Simulation summary

HfSSe in P2/m by r2SCAN+D3(BJ) => density ρ 6.715 g/cm^3, mean distance to the closest neighbouring atom 2.583 Å, unit-cell parameter a 6.083 Å, b-axis lattice constant 3.689 Å, c 6.383 Å, lattice parameter β (conventional cell) 91.21 degrees
HfV₂Sb₃ in Cmcm by DFT (PBE) => mean atomic volume 20.1 Å3/atom
ordered GaP₀.₂Sb₀.₈ in P4/mmm, at 4.5 GPa by DFT (r2SCAN) (remark: doubtful) => c 16.31 Å
Al₂InGaO₆ in R3 by DFT (LDA) => mean atomic volume 9.5 Å3/atom
InTe in Fm3̄m, at 1.5 GPa by PBE+D3 => mean atomic volume 29.1 Å3/atom [observed: InTe (Fm-3m) at ambient pressure: volume 29.22 Å³/atom (diffraction)]
epsilon-Ti₂N by SCAN => density of states within about 0.2 eV of the Fermi energy 0.462 states/eV per atom
S in P3₁21 by PBE+D4 => mean atomic volume 23.6 Å3/atom [observed: S (Fddd): volume 25.76 Å³/atom (298 K, diffraction)]
B1 HfN by DFT (r2SCAN) => mean atomic volume 11.6 Å3/atom [observed: volume 11.53 Å³/atom (diffraction)]